Simulation summary

PBEsol+D3(BJ) run on Ga3AsSb2 in I-4m2, (100) surface, 8.5 Å film finished: computed minimum vertical band gap = 0.512 eV
HSE06@PBE run on ordered Mg0.5Zn0.5O(10-10) slab in R-3m, #166, 4.3 Å thick layer finished: computed minimum vertical band gap = 2.519 eV; vs experimental value: Mg0.5Zn0.5O (alloy, P63mc): band gap 4.5 eV (film)
SCAN run on ordered Sc0.75Al0.25N(010) slab in P2_1/m, #11, 6.2 Å thick layer finished: computed minimum vertical band gap = 1.782 eV
DFT-HSE06 run on rubidium hexafluorostannate(IV) in P-3m1, #164 finished: computed minimum vertical band gap = 7.572 eV
HSE06@PBE run on strontium lead telluride (SrPbTe2) in R-3m, #166, (11-20)-oriented surface, 9.4 Å thick layer finished: computed minimum vertical band gap = 2.368 eV
HSE06+D3(BJ) run on In2GaSb2As in Cm, (010) surface, 6.7 Å film finished: computed minimum vertical band gap = 1.252 eV
HSE06@PBE run on ordered Sn0.5Ge0.5S0.5Te0.5(010) slab in Cm, #8, 6.3 Å thick layer finished: computed minimum vertical band gap = 1.322 eV
DFT-HSE06 run on B2AlP2As(11-20) slab in P3m1, #156, 3.5 Å thick layer finished: computed minimum vertical band gap = 2.233 eV
HSE06@PBE run on calcium selenite(110) slab in Pnma, #62, 5.2 Å thick layer finished: computed minimum vertical band gap = 6.119 eV
DFT-HSE06 run on wurtzite cadmium(II) telluride(11-20) slab, 4.6 Å thick layer finished: computed minimum vertical band gap = 3.058 eV; vs experimental value: CdTe (P63mc): band gap 1.47 eV (film, UV-Vis absorption)
DFT-PBE run on ordered InTe0.25Se0.5S0.25 in Cm, #8 finished: computed minimum vertical band gap = 0.464 eV
DFT (LDA) run on alpha-germanium(II) selenide, two-dimensional (2D) nanosheet, 1L finished: computed minimum vertical band gap = 1.088 eV; vs experimental value: GeSe (Pnma): smallest direct gap 1.52 eV (nanostructure, 4 layers, diffuse reflectance)
SCAN run on boron nitride in P-6m2, #187, two-dimensional (2D) nanosheet, 1L finished: computed minimum vertical band gap = 5.255 eV; vs experimental value: BN (hexagonal (h-BN), P63/mmc): smallest direct gap 6.4 eV (film, 300 K, photocurrent spectroscopy)
DFT-PBE run on SiO2 in P21 finished: computed minimum vertical band gap = 5.632 eV; vs experimental value: SiO2 (P42/mnm): optical gap 8.75 eV (single crystal, 290 K, optical absorption threshold)
HSE03 run on LiAlS2 in P3m1, (11-20) surface, 7.5 Å film finished: computed minimum vertical band gap = 3.582 eV
DFT-HSE06 run on ordered Ga0.2Al0.8P(11-20) slab in R3m, #160, 5.8 Å thick layer finished: computed minimum vertical band gap = 1.175 eV
DFT-HSE06 run on brookite TiO2 in Pbca finished: computed minimum vertical band gap = 3.895 eV; vs experimental value: band gap 3.0 eV (brookite)
optB88-vdW run on ordered InP0.8Sb0.2(100) slab in I-4m2, #119, 4.3 Å thick layer finished: computed minimum vertical band gap = 1.047 eV
HSE06@PBE run on HfGeO4 in Cmmm, (100) surface, 13.1 Å film finished: computed minimum vertical band gap = 2.934 eV
DFT-PBEsol run on PbSnSTe(11-20) slab in R3m, #160, 8.6 Å thick layer finished: computed minimum vertical band gap = 0.914 eV
DFT-HSE06 run on ordered Sc0.5Al0.5N(110) slab in P4/mmm, #123, 10.7 Å thick layer finished: computed minimum vertical band gap = 2.515 eV
DFT-PBEsol run on indium scandium oxide (InScO3) in C2/m, #12, (001)-oriented surface, 6.6 Å thick layer finished: computed minimum vertical band gap = 2.965 eV
DFT-HSE06 run on GaAlInP3 in P3m1, (11-20) surface, 5.9 Å film finished: computed minimum vertical band gap = 1.362 eV
DFT-r2SCAN run on HfSSe in P3m1, #156, two-dimensional (2D) nanosheet, number of layers: 2 finished: computed minimum vertical band gap = 1.846 eV